HSE06 run on rocksalt zinc oxide finished: calculated minimum direct energy gap = 3.733 eV [expt.: ZnO (P63mc): band gap 3.44 eV (0 K)]
r2SCAN run on B19 PtV finished: mean atomic volume = 14.0 Å³/atom [expt.: PtV (P4/mmm): volume 14.08 Å³/atom (diffraction)]
PET-OMAD-S (machine-learned potential) run on cubic InAuTi [#216] finished: lowest optical phonon frequency at Γ (imaginary shown as negative) = 171.6 1/cm
revTPSS run on AlGeP [R3m], on the lattice of AlSiP finished: calculated minimum direct energy gap = 1.314 eV
DD-RSH-CAM run on YTeH [P-6m2], -2.4% uniaxial strain along [0001] finished: calculated band-gap energy = 1.92 eV
r2SCAN run on Cs4Cd2SnSi [Amm2], on the lattice of Cs4Zn2SnSi finished: lowest optical phonon frequency at Γ (imaginary shown as negative) = 34.23 1/cm
r2SCAN run on rhombohedral Pb3Si2 [#166], at the lattice parameters of Sn3Si2 finished: mean distance to the closest neighbouring atom = 2.533 Å, mean distance d_avg of the 4 nearest atoms from the Pb site = 2.714 Å
AM05 run on Nb3AlC2 [P63/mmc] finished: D(E) averaged from about 0.4 eV below to about 0.4 eV above E_F = 0.283 states/eV per atom
SevenNet-l3i5 (machine-learned potential) run on rhombohedral Mo2Si3C5 [#160] finished: G_VRH = 74.65 GPa, isotropic Young's modulus in the Voigt–Reuss–Hill (VRH) scheme = 201.6 GPa, second-order elastic constant C11 = 367.6 GPa, second-order elastic constant C12 = 173.6 GPa, second-order elastic constant C13 = 131.7 GPa, second-order elastic constant C33 = 409.6 GPa
WC+SOC run on rhombohedral GaRuSr2 [#160] finished: D(E) averaged from about 0.2 eV below to about 0.2 eV above E_F = 0.820 states/eV per atom, mean Fermi velocity ⟨v_F⟩ = 3.588 10⁵ m/s
PET-OMat-S (machine-learned potential) run on tetragonal ZnLi2GeTe4 [#82] finished: G_VRH = 13.01 GPa, isotropic Young's modulus in the Voigt–Reuss–Hill (VRH) scheme = 33.40 GPa, second-order elastic constant C11 = 36.78 GPa, second-order elastic constant C12 = 18.28 GPa, second-order elastic constant C13 = 20.72 GPa, second-order elastic constant C33 = 39.16 GPa
r2SCAN run on TiMoNi [Fmmm] finished: electron-phonon interaction constant lambda = 0.584, mean free path l_e of conduction electrons at 300 K = 2.401 nm